Calculated properties

Task: estimate the r²SCAN result for CdCaP8 (#1).
Answer: calculated energy gap 0.63 eV

In experiments on La3Au3Sb4 (I-43d), the band gap is 0.15 eV (polycrystal, optical reflectivity).
Q: What does r²SCAN+rVV10 give for La3Au3Sb4 (I-43d)?
A: The calculated energy gap is 0.75 eV.

Task: estimate the r²SCAN+rVV10 result for SrCs2I2Cl2 (#139).
Answer: total magnetic moment per atom 0.00 μ_B/atom

Q: What does PBE give for Ir2SrB2 (#70)?
A: The shear modulus of elasticity is 67.3 GPa and the Young modulus is 178 GPa.

Task: estimate the r²SCAN+U result for Fe2MgO3 (#5).
Answer: enthalpy of formation -1.96 eV atom⁻¹

Task: estimate the PBE result for EuBa2I5Br (#1).
Answer: ρ_calc 3.83 g/cm^3, energy above the lowest-energy combination of other phases 34 meV/atom and cohesive energy per atom 3.33 eV atom⁻¹

Q: What does r²SCAN+U+rVV10 give for Mn2Mg2AsBr5 (#65)?
A: The enthalpy of formation is -1.16 eV atom⁻¹.

Task: estimate the r²SCAN+D4 result for NHCl4 (#2).
Answer: enthalpy of formation 0.02 eV atom⁻¹

Q: What does r²SCAN give for kaolinite Al2Si2O9H4?
A: The electronic part of the relative permittivity at the r²SCAN level is 2.47.

Task: estimate the r²SCAN result for Ca3OsH6 (Cmc21).
Answer: enthalpy of formation -0.55 eV atom⁻¹

Task: estimate the HSE06 result for Na2S (#189).
Answer: calculated energy gap 2.98 eV

Task: estimate the PBE result for Rh4LaLiB4 (#22).
Answer: total magnetic moment per atom 0.00 μ_B/atom